| formula | space group | system | measured | functional | remark | result |
|---|---|---|---|---|---|---|
| CdPTe3 | C2/m, #12 | - | - | PBE+D3(BJ) | doubtful | direction-averaged hole mass m_h (harmonic mean) 0.411 m₀ |
| SiO2 | P41212 | at 6 GPa | SiO2 (P3221) at ambient pressure: volume 12.56 Å³/atom (diffraction) | BKS (force field) | - | V/N 11 Å³ per atom |
| Ga2NAs | Cm, #8 | +0.5% (001) biaxial strain | - | r2SCAN meta-GGA | - | longest Ga–neighbour distance in the first coordination sphere 2.389 Å; lattice strain perpendicular to the (001) planes -0.389 % |
| Ba2BiTaO6 | C2/m | - | - | GGA-PBEsol | - | V/N 16 Å³ per atom |